- aluminum arsenide, uniaxial [001] strain of +3%: PBE minimum optical phonon frequency ω_min at the Γ point (imaginary modes negative) 340.9 1/cm
- fluorite-type PtGa2: PW91 calculated band gap 0.0 eV [experiment: band gap 0 eV (CaF2 type, a metal, no gap)]
- rock-salt sodium bromide, uniaxial [001] strain of -1%: r2SCAN+D3(BJ) E(ε) − E(0) 0.460 meV atom⁻¹, uniaxial stress (+ tensile, − compressive) -0.552 GPa
- tetragonal GaAlP2 in P-4m2, biaxial ε_∥ = +2.4%, (110) plane: optB88-vdW harmonic average of the effective mass of holes over crystal directions 0.244 m_0, E(ε) − E(0) 9.372 meV atom⁻¹, ⟨σ_∥⟩ (tension positive) 2.849 GPa
- hexagonal tungsten carbide in P-6m2, under 7.5 GPa: LDA volume per atom 10 Å³/atom [experiment: WC (P-6m2) at ambient pressure: volume 10.32 Å³/atom (diffraction)]
- rock-salt strontium sulfide, biaxial ε_∥ = +1.2%, (001) plane: GLLB-SC harmonic average of the effective mass of holes over crystal directions 0.656 m_0
- trigonal InGaP2 in P3m1, uniaxial ε_[0001] = +3.6%, ε_⊥ = 0: PBEsol E(ε) − E(0) 13.32 meV atom⁻¹, uniaxial stress (+ tensile, − compressive) 5.285 GPa
- cubic lithium in Im-3m: PBEsol a 3.425 Å, ρ 0.574 g/cm^3, mean nearest-neighbor separation 2.966 Å, avg. distance from Li to its 8 NNs 2.966 Å [experiment: a = 3.46 Å, density 0.53 g/cm³ (bcc, 293 K)]